{"compound": "MgHg2SeTe2", "space_group": "P3m1", "method": "r2SCAN", "lattice parameter a [Å]": 4.545, "unit-cell parameter c [Å]": 10.99}
{"compound": "TiSSe", "space_group": "P3m1", "method": "PBE+D3(BJ)", "lattice parameter a [Å]": 3.418, "unit-cell parameter c [Å]": 5.744, "theoretical density [g/cm3]": 4.541, "nearest-neighbor distance averaged over all atoms [Å]": 2.449, "average layer-to-layer distance [Å]": 5.744}
{"compound": "copper (Cu)", "space_group": "Fm-3m", "system": "Al on a lattice site (Al_{Cu}), sublattice concentration 1/27", "method": "PBE", "lattice parameter a [Å]": 3.642, "average distance from the impurity site to the 12 nearest atoms [Å]": 2.583, "change in average atomic volume [%]": 0.859}
{"compound": "MgVF5", "space_group": "C2/c", "method": "r2SCAN", "lattice parameter a [Å]": 8.476, "b [Å]": 6.090, "unit-cell parameter c [Å]": 7.393, "theoretical density [g/cm3]": 3.309, "nearest-neighbor distance averaged over all atoms [Å]": 1.920, "angle between the a and c axes of the conventional cell [°]": 116.4}
{"compound": "alumina (Al2O3)", "space_group": "R-3", "system": "Al-site Si (Si_{Al}) (site 2 of 3), sublattice concentration 1/16", "method": "PBE", "lattice parameter a [Å]": 4.864, "unit-cell parameter c [Å]": 13.71, "average distance from the impurity site to the 6 nearest atoms [Å]": 1.995, "change in average atomic volume [%]": 1.647}
{"compound": "InGaP2", "space_group": "P3m1", "system": "Mg substituting for In (site 1 of 2), 1 in 8", "method": "PBEsol", "lattice parameter a [Å]": 7.963, "unit-cell parameter c [Å]": 6.573, "average distance from the impurity site to the 4 nearest atoms [Å]": 2.481, "change in average atomic volume [%]": -0.536}
{"compound": "Al2SeS", "space_group": "P-6m2", "system": "Sb substituting for Se, under -2.25% of biaxial strain in the (0001) plane, 1 in 8", "method": "PBE+D3(BJ)", "lattice parameter a [Å]": 3.555, "unit-cell parameter c [Å]": 16.51, "average distance from the impurity site to the 3 nearest atoms [Å]": 2.671, "change in average atomic volume [%]": 1.742}
{"compound": "ordered Sn0.375Si0.625", "space_group": "P3m1", "system": "Si-site B (B_{Si}) (site 3 of 5), sublattice concentration 1/20", "method": "r2SCAN", "lattice parameter a [Å]": 4.084, "unit-cell parameter c [Å]": 13.63, "average distance from the impurity site to the 4 nearest atoms [Å]": 2.245, "change in average atomic volume [%]": -2.744}
{"compound": "GaAlN2", "space_group": "Pmc21", "system": "B substituting for Ga, 1 in 8", "method": "PBE", "lattice parameter a [Å]": 3.135, "b [Å]": 5.416, "unit-cell parameter c [Å]": 5.077, "average distance from the impurity site to the 4 nearest atoms [Å]": 1.668, "change in average atomic volume [%]": -3.737}
{"compound": "PZT 50/50 (Pb2ZrTiO6)", "space_group": "P4mm", "system": "Zr-site Lu (Lu_{Zr}), sublattice concentration 1/4", "method": "PBE", "lattice parameter a [Å]": 5.634, "unit-cell parameter c [Å]": 4.608, "average distance from the impurity site to the 5 nearest atoms [Å]": 2.176, "change in average atomic volume [%]": 2.532}
{"compound": "Ta3NbSe8", "space_group": "P-6m2", "system": "I substituting for Se (site 3 of 4), 12.5% I", "method": "PBE+D3(BJ)", "lattice parameter a [Å]": 3.455, "unit-cell parameter c [Å]": 25.02, "average distance from the impurity site to the 3 nearest atoms [Å]": 2.809, "change in average atomic volume [%]": 4.043}
{"compound": "PtIr", "space_group": "R-3m", "method": "LDA", "lattice parameter a [Å]": 2.741, "unit-cell parameter c [Å]": 13.28, "theoretical density [g/cm3]": 22.32, "nearest-neighbor distance averaged over all atoms [Å]": 2.721, "minimum nearest-neighbour distance [Å]": 2.721}
{"compound": "WRe2O9", "space_group": "P4/mmm", "system": "N substituting for O (site 1 of 4), 11.1% N", "method": "r2SCAN", "lattice parameter a [Å]": 3.756}
{"compound": "GeSi2O6", "space_group": "C222", "method": "PBEsol", "lattice parameter a [Å]": 5.172, "b [Å]": 9.084, "unit-cell parameter c [Å]": 5.695, "theoretical density [g/cm3]": 2.790, "nearest-neighbor distance averaged over all atoms [Å]": 1.640, "mean interatomic distance between silicon and its 4 nearest neighbouring atoms [Å]": 1.626}
{"compound": "Cu3Ba2YO7", "space_group": "Pmmm", "method": "PBE", "lattice parameter a [Å]": 3.837, "b [Å]": 3.923, "unit-cell parameter c [Å]": 11.81, "experiment": "a = 3.813, b = 3.881, c = 11.633 Å (diffraction, on the paper's own axes)"}
{"compound": "cubic rhenium trioxide", "system": "O-site Cl (Cl_{O}), sublattice concentration 1/24", "method": "r2SCAN", "lattice parameter a [Å]": 3.760, "average distance from the impurity site to the 2 nearest atoms [Å]": 2.322, "change in average atomic volume [%]": -0.438}
{"compound": "Al4TeSeS2", "space_group": "P3m1", "method": "PBE+D3(BJ)", "lattice parameter a [Å]": 3.723, "unit-cell parameter c [Å]": 16.16}
{"compound": "ordered Mg0.625Zn0.375O", "space_group": "R3m", "system": "O-site F (F_{O}) (site 3 of 8), 4.17% F-doped", "method": "PBEsol", "lattice parameter a [Å]": 3.012, "unit-cell parameter c [Å]": 59.07, "average distance from the impurity site to the 6 nearest atoms [Å]": 2.264, "change in average atomic volume [%]": 1.920}
{"compound": "Cu2TlTe2", "space_group": "I4/mmm", "system": "Mn substituting for Cu, 1 in 10", "method": "r2SCAN", "lattice parameter a [Å]": 4.062, "unit-cell parameter c [Å]": 15.39, "average distance from the impurity site to the 8 nearest atoms [Å]": 2.807, "change in average atomic volume [%]": 1.670}
{"compound": "Al2NP", "space_group": "P3m1", "system": "P-site Se (Se_{P}), sublattice concentration 1/9", "method": "PBEsol", "lattice parameter a [Å]": 3.471, "unit-cell parameter c [Å]": 5.801, "average distance from the impurity site to the 4 nearest atoms [Å]": 2.407, "change in average atomic volume [%]": 1.284}
{"compound": "Ru2WNb2Ta", "space_group": "P4mm", "system": "Ta-site Hf (Hf_{Ta}), sublattice concentration 1/4", "method": "r2SCAN", "lattice parameter a [Å]": 3.195, "unit-cell parameter c [Å]": 9.553, "average distance from the impurity site to the 8 nearest atoms [Å]": 2.799, "change in average atomic volume [%]": 0.531}
{"compound": "Mo3TaS8", "space_group": "Pmm2", "system": "S-site Br (Br_{S}) (site 1 of 4), sublattice concentration 1/16", "method": "PBE+D3(BJ)", "lattice parameter a [Å]": 3.191, "b [Å]": 12.10, "unit-cell parameter c [Å]": 5.536, "average distance from the impurity site to the 3 nearest atoms [Å]": 2.606, "change in average atomic volume [%]": 1.493}
{"compound": "Pt2SSe2Te", "space_group": "P3m1", "method": "PBE+D3(BJ)", "lattice parameter a [Å]": 3.804, "unit-cell parameter c [Å]": 9.556}
{"compound": "Fe2Ta", "space_group": "P6_3/mmc", "system": "Fe-site Ru (Ru_{Fe}) (site 2 of 2), 4.17% Ru-doped", "method": "PBEsol", "remark": "doubtful", "lattice parameter a [Å]": 4.708, "unit-cell parameter c [Å]": 7.772, "average distance from the impurity site to the 6 nearest atoms [Å]": 2.446, "change in average atomic volume [%]": 0.934}